DFT results

Sb2B3N5 (space group R3m) by SevenNet-l3i5 (machine-learned potential) => volume 10.2 Å³/atom
orthorhombic TmPrMn7P4 (space group Pmn21) by PBE => lattice constant a 3.675 Å, lattice constant b 9.483 Å, lattice constant c 10.68 Å
tetragonal HfTaC2 (space group P4/mmm), 10 GPa by r²SCAN => volume 11.3 Å³/atom
L12 Fe3Ga (space group Pm-3m), -1.5% uniaxial strain along [001] by WC => density of states within about 0.2 eV of the Fermi level 0.547 states/eV per atom, mean Fermi velocity 2.644 10⁵ m/s, spin polarisation near the Fermi level -2.49 %, largest spin moment on one atom 2.335 μB; vs lab value: unstrained Fe3Ga (Fm-3m): ordered moment 2.5 μB (for Fe)
tetragonal Ru2Ni (space group P4/nmm) by PBEsol => volume 12.4 Å³/atom
rhombohedral CaPbC2O6 (space group R-3), lattice fixed to that of CaCdC2O6 by PBEsol => mean distance to the nearest neighbour 1.495 Å, mean distance from the Pb site to its 6 nearest neighbours 2.465 Å
orthorhombic Ti2CuAl (space group Pmmm) by MACE-MPA-0 (machine-learned potential) => volume 15.2 Å³/atom
rhombohedral Bi3SbTe6 (space group R3m), -1% (0001) biaxial strain by r2SCAN+D3(BJ) => calculated band gap 0.64 eV
cubic Ba3CdF8 (space group Pm-3m) by PET-MAD-S 1.6 (machine-learned potential) => shear modulus (Hill average) 21.51 GPa, Young's modulus (Hill average) 58.28 GPa, elastic constant C11 107.8 GPa, elastic constant C12 46.34 GPa, elastic constant C44 16.89 GPa, Poisson's ratio (Hill average) 0.355
trigonal ordered SnS1.5Se0.5 (space group P3m1), -1% (0001) biaxial strain by PBE+D3(BJ) => energy relative to the unstrained cell 2.167 meV/atom, mean in-plane stress, positive in tension -1.468 GPa
NdFeO3 (space group Pm-3m) by PBEsol (remark: not the ground state) => calculated band gap 0.00 eV; vs lab value: NdFeO3 (orthorhombic, Pnma): optical gap 2.06 eV
orthorhombic MgCo2O4 (space group Pmmn), -3.6% biaxial strain in (100), no Poisson relaxation by PBE => mean electron effective mass 1.11 m_e
otavite (CdCO3) (space group R-3c), +1.5% (0001) biaxial strain by rVV10 => mean electron effective mass 0.52 m_e
trigonal CdAl2SnO6 (space group P-3m1), -0.75% (0001) biaxial strain by rev-vdW-DF2 => calculated band gap 0.00 eV
rhombohedral ordered Sn0.25Ge0.125Si0.625 (space group R3m), +1% (100) biaxial strain by GFN1-xTB (tight binding) => volume 24.8 Å³/atom
monoclinic KH2PO3Te (space group Cm) by PBEsol => elastic Debye temperature 267.4 K
tetragonal Co2Tc2O7 (space group I41/amd) by PBE+U => largest spin moment on one atom 2.720 μB
Heusler LiAg2Sn (space group Fm-3m) by PBEsol => density of states within about 0.2 eV of the Fermi level 0.228 states/eV per atom, mean Fermi velocity 12.15 10⁵ m/s, Drude plasma energy (mean over directions) 7.104 eV, resistivity times mean free path, ρλ (mean over directions) 11.88 10⁻¹⁶ Ω m²
monoclinic ordered AlP0.25As0.25Sb0.5 (space group Cm) by PBE+D3(BJ) => mean electron effective mass 0.14 m_e
cubic Lu2CdS4 (space group Fd-3m) by PET-OMat-S+D3(BJ) (machine-learned potential) => volume 23.7 Å³/atom; vs lab value: volume 23.41 Å³/atom (diffraction)
GeSb2Se2Te2, free-standing 2D crystal by rev-vdW-DF2 (remark: doubtful) => electron affinity 5.50 eV
trigonal ZnSiN2 (space group P3m1), uniaxially strained by -0.8% along [1-100] by PBEsol => lowest optical phonon at the zone centre (negative if imaginary) 161.1 cm⁻¹
tetragonal Nb4CrGe (space group P4/mcc) by PBE => largest spin moment on one atom 0.000 μB
hexagonal ordered CdBr1.5I0.5 (space group P-6m2) by LDA => lowest optical phonon at the zone centre (negative if imaginary) -39.71 cm⁻¹